formula	space group	case	theory	remark	result	expt.
CdZnTe2	R3m	-	DFT (PBEsol)	-	density 5.838 g/cm³; mean distance to the nearest neighbour 2.671 Å; lattice constant a 4.423 Å; lattice constant c 21.81 Å; mean distance from the Te site to its 4 nearest neighbours 2.717 Å	-
GaAlP₂	Pmn2₁	-	DFT (PBE)	-	hole mass (harmonic mean over directions) 0.272 m_e	-
K₂YAuCl₆	Fm3̄m	-	MS2	doubtful: it includes the strain energy of another functional's geometry	formation energy -1.7 eV/atom	-
Ni₃Pd	Fm3̄m	-	DFT (PBE)	-	density 9.584 g/cm³; mean distance to the nearest neighbour 2.514 Å; lattice constant a 5.807 Å; mean distance from the Pd site to its 8 nearest neighbours 2.514 Å	-
HfZr₂VN₄	P4mm	+2% biaxial strain in the (001) plane, other dimensions held	MACE-MPA-0 (machine-learned potential)	-	energy relative to the unstrained cell 15.84 meV/atom; mean in-plane stress, positive in tension 10.46 GPa	-
Ag2PbGeTe4	Ama2	-0.8% biaxial strain in the (001) plane	DFT (PBEsol)	-	energy relative to the unstrained cell 0.588 meV/atom; mean in-plane stress, positive in tension -0.361 GPa	-
Hf3Zr2S10	-	sheet, +1.5% uniaxial strain along a shortest lattice vector	DFT (r2SCAN)	-	hole mass (harmonic mean over directions) 0.278 m_e; energy relative to the unstrained cell 2.088 meV/atom; uniaxial stress, positive in tension 1.202 N/m	-
Ge₃SiO₈	P2	-	DFT (PBE)	without LO-TO splitting	highest zone-center phonon 786 cm-1	-
Sc2AlBi3	P-6m2	-	MACE-MPA-0 (machine-learned potential)	-	formation energy -0.3 eV/atom	-
Mg5S3Te2	I-4m2	-	DFT (PBE)	-	density 2.900 g/cm³; mean distance to the nearest neighbour 2.580 Å; lattice constant a 4.295 Å; lattice constant c 29.35 Å; mean distance from the Mg site to its 4 nearest neighbours 2.608 Å	-
Sr2RuSnO6	C2/m	+0.5% uniaxial strain along [100]	DFT (PBE)	-	density of states within about 0.2 eV of the Fermi level 0.481 states/eV per atom; spin polarisation near the Fermi level -99.89 %; largest spin moment on one atom 1.450 μB	-
AgBGe	P6₃/mmc	-	LAK	-	density of states within about 0.2 eV of the Fermi level 0.145 states/eV per atom	-
SnGeSi₆	R3m	-	GFN1-xTB (tight binding)	-	computed band gap 0.0 eV	-
GeSc₂SeTe₃	Imm2	-0.8% uniaxial strain along [010]	PET-OMat-S (machine-learned potential)	-	volume 28 Å³/atom	-
GeSiO₄	I4̄	-	DFT (r2SCAN)	doubtful	hole mass (harmonic mean over directions) 5.259 m_e	-
gallium arsenide	-	at 3 GPa	GFN1-xTB (tight binding)	-	volume 23 Å³/atom	GaAs (F-43m) at ambient pressure: volume 22.59 Å³/atom (diffraction)
KNbO3	Pm-3m	-	HSE06@PBE	doubtful: the k-mesh, or the interpolation on it, may be too coarse	computed band gap 3.4 eV	-
Co₃Ni₅Si₈	Pm	-2% uniaxial strain along [001]	SevenNet-l3i5 (machine-learned potential)	-	volume 12 Å³/atom	-
NbW	P2₁/m	-	DFT (PBE)	-	formation energy -0.1 eV/atom	-
AuRuC₂O₆	R3̄	-	WC	-	magnetic moment 0.1 μB/atom	-
LaYO3	P3m1	-	HSE06@PBE	-	computed band gap 5.8 eV	-
In₂GaAlAs₄	Pm	+3% biaxial strain in the (100) plane	SevenNet-l3i5 (machine-learned potential)	-	volume 28 Å³/atom	-
Cu₂InAlO₄	C2/m	+1% biaxial strain in the (001) plane, other dimensions held	hybrid DFT (HSE06)	-	computed band gap 2.2 eV	-
nickel disilicide	Fm3̄m	+2% uniaxial strain along [111]	DFT (LDA)	without LO-TO splitting	highest zone-center phonon 344 cm-1	-
germanium monoxide	-	two-dimensional crystal, on the lattice of NiO	DFT (PBE)	without LO-TO splitting	highest zone-center phonon 484 cm-1	-
vacancy-ordered double perovskite cesium tellurium chloride	-	-1% biaxial strain in the (001) plane	HSE06@PBE	-	computed band gap 3.4 eV	unstrained Cs2TeCl6 (Fm-3m): optical gap 3.15 eV (powder, 300 K, UV-vis absorption)
B₂NP	P6̄m2	at 1.5 GPa	GFN1-xTB (tight binding)	doubtful: it relaxed to a cell whose proportions differ from the given one's by over 8%	volume 12 Å³/atom	-
Ga₂PAs	P4̄m2	+2.25% shear strain between [110] and [001]	DFT (PBE)	-	mean distance to the nearest neighbour 2.419 Å; shortest distance from As to its first shell of neighbours 2.457 Å; longest distance from As to its first shell of neighbours 2.477 Å	-
InGa₂Al₃P₆	Pm	-	PBE0@PBE	-	computed band gap 2.9 eV	-
rocksalt barium telluride	Fm3̄m	+2.4% uniaxial strain along [001], other dimensions held	DFT (PBE)	-	static dielectric constant 14	-
In₃GaAsSb₃	Pmm2	+1.6% uniaxial strain along [010], other dimensions held	DFT (PBEsol)	-	energy relative to the unstrained cell 1.749 meV/atom; uniaxial stress, positive in tension 1.196 GPa	-
Nb4CN3	Cmmm	-	DFT (r2SCAN)	-	density of states within about 0.2 eV of the Fermi level 0.372 states/eV per atom	-